First-principles data

When indium trifluoride (Pm-3m, No. 221) (on the lattice of ScF3) is calculated with DFT (PBE) (remark: without LO-TO splitting), the highest optical phonon frequency at Γ is 635 cm⁻¹. When CuAu3 (Pm-3m, No. 221) is calculated with r2SCAN meta-GGA (remark: without LO-TO splitting), the highest optical phonon frequency at Γ is 158 cm⁻¹. When cubic perovskite caesium lead fluoride (-1% uniaxial strain along [001]) is calculated with CHGNet 0.3.0+D3(BJ) (machine-learned potential) (remark: without LO-TO splitting), the highest optical phonon frequency at Γ is 205 cm⁻¹. When NaNO2 (Imm2) is measured, the highest zone-centre phonon is 1320 cm⁻¹ (ferroelectric, 298 K, A1 internal mode nu1, only TO modes listed). When ferroelectric sodium nitrite is calculated with DFT (PBEsol) (remark: without LO-TO splitting), the highest optical phonon frequency at Γ is 1337 cm⁻¹. Experiment gives unstrained ZnS (F-43m) a highest zone-centre phonon of 276.9 cm⁻¹ (inelastic neutron scattering at room temperature). When 4H-zinc monosulfide (P63mc, No. 186) (-2.25% biaxial strain in the (0001) plane, other dimensions held) is calculated with Stillinger-Weber (force field) (remark: without LO-TO splitting), the highest optical phonon frequency at Γ is 496 cm⁻¹. We ran MACE-MPA-0 (machine-learned potential) on PdSi (Pm-3m) (at 1.5 GPa) (remark: without LO-TO splitting) and found that its highest optical phonon frequency at Γ is 151 cm⁻¹. In the lab, CdF2 (Fm-3m) shows a highest zone-centre phonon of 315 cm⁻¹ (300 K, Raman scattering). When fluorite cadmium difluoride (Fm-3m, No. 225) is calculated with PBE+D3 (remark: without LO-TO splitting), the highest optical phonon frequency at Γ is 295 cm⁻¹. We ran MACE-MPA-0 (machine-learned potential) on a freestanding sheet of SnSeTe (+2.4% biaxial strain in its plane) (remark: without LO-TO splitting) and found that its highest optical phonon frequency at Γ is 186 cm⁻¹. When La2Y2Al2O9 (P3m1, No. 156) is calculated with MACE-MPA-0 (machine-learned potential) (remark: without LO-TO splitting), the highest optical phonon frequency at Γ is 686 cm⁻¹. We ran MACE-MPA-0 (machine-learned potential) on ordered PbTi0.5Hf0.5O3 (P4/mmm, No. 123) (remark: without LO-TO splitting) and found that its highest optical phonon frequency at Γ is 718 cm⁻¹. When ordered HgSe0.4Te0.6 (R3m, No. 160) is calculated with PET-MAD-S 1.6 (machine-learned potential) (remark: without LO-TO splitting), the highest optical phonon frequency at Γ is 168 cm⁻¹. Measurements on Si0.5Ge0.5 (diamond-type random alloy, Fd-3m) find a highest zone-centre phonon of 490 cm⁻¹ (film, 300 K, Raman scattering). We ran DFT (PBEsol) on ordered Si0.5Ge0.5 (P63mc, No. 186) (-4.5% biaxial strain in the (0001) plane) (remark: doubtful: differences from other cells or methods may come from unequal k-meshes, smearings or other settings; without LO-TO splitting) and found that its highest optical phonon frequency at Γ is 522 cm⁻¹. Experiment gives GeO2 (rutile, P42/mnm) a highest zone-centre phonon of 870 cm⁻¹ (single crystal, nonpolarized backscattering Raman). We ran CHGNet 0.3.0+D3(BJ) (machine-learned potential) on GeO2 (Pa-3) (remark: without LO-TO splitting) and found that its highest optical phonon frequency at Γ is 682 cm⁻¹. We ran PET-OMat-S (machine-learned potential) on Cu3Au-type Ni3Mn (remark: without LO-TO splitting) and found that its highest optical phonon frequency at Γ is 287 cm⁻¹. When Cs2TiCl3Br3 (R3m, No. 160) (at 1.5 GPa) is calculated with DFT (PBEsol) (remark: without LO-TO splitting), the highest optical phonon frequency at Γ is 322 cm⁻¹. When NaAgHgO2 (I4mm, No. 107) is calculated with MACE-MPA-0 (machine-learned potential) (remark: without LO-TO splitting), the highest optical phonon frequency at Γ is 561 cm⁻¹.